Calculated properties

In₂ScAlN₄ (indium scandium aluminum nitride) (P3m1, no. 156)
functional: PBE
calculated density: 5.183 g/cm³
mean distance to the closest neighbouring atom: 2.053 Å
a: 3.460 Å
length of lattice vector c: 11.05 Å
average Sc-site bond length (4 nearest neighbors): 2.094 Å

ZrTaSi₂ (zirconium tantalum silicide) (Pmm2, no. 25)
functional: PBE
calculated density: 8.027 g/cm³
mean distance to the closest neighbouring atom: 2.672 Å
a: 3.728 Å
unit cell dimension b: 3.819 Å
length of lattice vector c: 4.771 Å
average Ta-site bond length (12 nearest neighbors): 2.918 Å

In (I4₁/amd, no. 141)
functional: LDA
calculated density: 7.471 g/cm³
mean distance to the closest neighbouring atom: 3.000 Å
a: 5.805 Å
length of lattice vector c: 3.030 Å
average In-site bond length (6 nearest neighbors): 3.010 Å
measured: In (A6, tetragonal, I4/mmm): density 7.28 g/cm³ (x-ray)

TaVSe₂ (tantalum vanadium selenide) (R3̄m, no. 166)
functional: PBEsol
remark: doubtful
calculated density: 10.02 g/cm³
mean distance to the closest neighbouring atom: 2.588 Å
a: 3.131 Å
length of lattice vector c: 22.81 Å
average Se-site bond length (6 nearest neighbors): 2.624 Å

SrSeS (Cc, no. 9)
functional: LDA
calculated density: 4.335 g/cm³
mean distance to the closest neighbouring atom: 2.521 Å
a: 9.046 Å
unit cell dimension b: 4.535 Å
length of lattice vector c: 8.422 Å
conventional-cell β: 118.2 °

FeSi-type RuSi (P213)
functional: PBEsol
calculated density: 8.313 g/cm³
mean distance to the closest neighbouring atom: 2.380 Å
a: 4.691 Å
average Ru-site bond length (13 nearest neighbors): 2.683 Å
measured: density 8.25 g/cm³ (FeSi type), a = 4.7 Å (cubic, T^4)

SnCd3Zn4O8 (Cm)
functional: PBEsol
calculated density: 6.397 g/cm³
mean distance to the closest neighbouring atom: 2.018 Å
a: 12.23 Å
unit cell dimension b: 6.747 Å
length of lattice vector c: 5.323 Å
conventional-cell β: 91.77 °

baddeleyite-type TiO₂ (P2₁/c, no. 14)
functional: PBEsol
calculated density: 4.624 g/cm³
mean distance to the closest neighbouring atom: 1.914 Å
a: 4.784 Å
unit cell dimension b: 4.866 Å
length of lattice vector c: 5.004 Å
conventional-cell β: 100.0 °
measured: density 4.72 g/cm³ (akaogiite)

TaNb6C7 (P-6m2)
functional: PBE
calculated density: 8.392 g/cm³
mean distance to the closest neighbouring atom: 2.274 Å
a: 3.056 Å
length of lattice vector c: 20.13 Å
average C-site bond length (6 nearest neighbors): 2.276 Å

Ge₃Sn₃N₈ (R3, no. 146)
functional: PBEsol
calculated density: 6.246 g/cm³
mean distance to the closest neighbouring atom: 1.902 Å
a: 10.06 Å
length of lattice vector c: 6.244 Å
average Sn-site bond length (4 nearest neighbors): 2.019 Å

K₂PdCl₄ (potassium palladium chloride) (I4/mmm, no. 139)
functional: PBEsol
calculated density: 2.963 g/cm³
mean distance to the closest neighbouring atom: 2.619 Å
a: 4.914 Å
length of lattice vector c: 15.15 Å
average first-shell bond length around the Cl site: 2.440 Å
measured: K2PdCl4 (P4/mmm): density 2.67 g/cm³ (flotation)

CaSr₃O₈ (calcium strontium oxide) (R3̄, no. 148)
functional: LDA
calculated density: 4.177 g/cm³
mean distance to the closest neighbouring atom: 1.783 Å
a: 7.888 Å
length of lattice vector c: 9.537 Å
average Sr-site bond length (6 nearest neighbors): 2.478 Å

In₄AsSb₃ (R3m, no. 160)
functional: PBEsol
calculated density: 5.650 g/cm³
mean distance to the closest neighbouring atom: 2.751 Å
a: 4.541 Å
length of lattice vector c: 88.83 Å
average In-site bond length (4 nearest neighbors): 2.781 Å

MgSiN₂ (R3̄m, no. 166)
functional: PBEsol
calculated density: 3.959 g/cm³
mean distance to the closest neighbouring atom: 1.985 Å
a: 2.831 Å
length of lattice vector c: 14.57 Å
shortest interatomic distance involving Mg: 2.156 Å
measured: a = 2.838, c = 14.558 Å (powder); MgSiN2 (Pna21): density 3.14 g/cm³ (ceramic, 300 K)

Al5BN3As3 (Cm), at 3 GPa
functional: r2SCAN
calculated density: 4.004 g/cm³
mean distance to the closest neighbouring atom: 1.967 Å
average As-site bond length (4 nearest neighbors): 2.501 Å

Sr₂ZrSnO₆ (strontium zirconium tin oxide) (P4/m, no. 83)
functional: PBEsol
calculated density: 5.896 g/cm³
mean distance to the closest neighbouring atom: 2.173 Å
a: 5.710 Å
length of lattice vector c: 4.157 Å
average Zr-site bond length (6 nearest neighbors): 2.075 Å

Ir
functional: PBE
calculated density: 22.09 g/cm³
mean distance to the closest neighbouring atom: 2.734 Å
a: 3.866 Å
average Ir-site bond length (12 nearest neighbors): 2.734 Å
measured: density 22.55 g/cm³ (299 K, X-ray), a = 3.839 Å (293 K)

TaAs2 (I4/mmm)
functional: PBEsol
calculated density: 11.19 g/cm³
mean distance to the closest neighbouring atom: 2.760 Å
a: 3.397 Å
length of lattice vector c: 8.504 Å
average As-site bond length (8 nearest neighbors): 2.790 Å
measured: TaAs2 (NbAs2 type, C2/m): density 10.34 g/cm³ (X-ray density, X-ray diffraction)

HfRuNiSi₂ (hafnium ruthenium nickel silicide) (I4̄m2, no. 119)
functional: PBE
calculated density: 9.024 g/cm³
mean distance to the closest neighbouring atom: 2.443 Å
a: 3.824 Å
length of lattice vector c: 9.928 Å
average Hf-site bond length (16 nearest neighbors): 3.037 Å

CaAg₄Cd₂Sn intermetallic (R3̄m, no. 166)
functional: PBE
calculated density: 7.773 g/cm³
mean distance to the closest neighbouring atom: 2.946 Å
a: 4.881 Å
length of lattice vector c: 25.32 Å
average Ca-site bond length (8 nearest neighbors): 3.124 Å

LaBi3 (Pm-3m)
functional: PBE
calculated density: 10.04 g/cm³
mean distance to the closest neighbouring atom: 3.551 Å
a: 5.022 Å
average Bi-site bond length (12 nearest neighbors): 3.551 Å
measured: a = 4.99 Å

cubic LaScO₃
functional: PBEsol
calculated density: 5.888 g/cm³
mean distance to the closest neighbouring atom: 2.181 Å
a: 4.029 Å
shortest interatomic distance involving Sc: 2.014 Å
measured: LaScO3 (perovskite, Pnma): density 5.786 g/cm³ (from unit-cell volume)

TiW intermetallic (Pmmn, no. 59)
functional: PBEsol
calculated density: 12.03 g/cm³
mean distance to the closest neighbouring atom: 2.621 Å
a: 2.621 Å
unit cell dimension b: 4.611 Å
length of lattice vector c: 5.295 Å
average W-site bond length (12 nearest neighbors): 2.851 Å

Pd₂Co₃ intermetallic (R3̄m, no. 166)
functional: PBE
calculated density: 10.03 g/cm³
mean distance to the closest neighbouring atom: 2.558 Å
a: 2.652 Å
length of lattice vector c: 31.78 Å
average Co-site bond length (12 nearest neighbors): 2.618 Å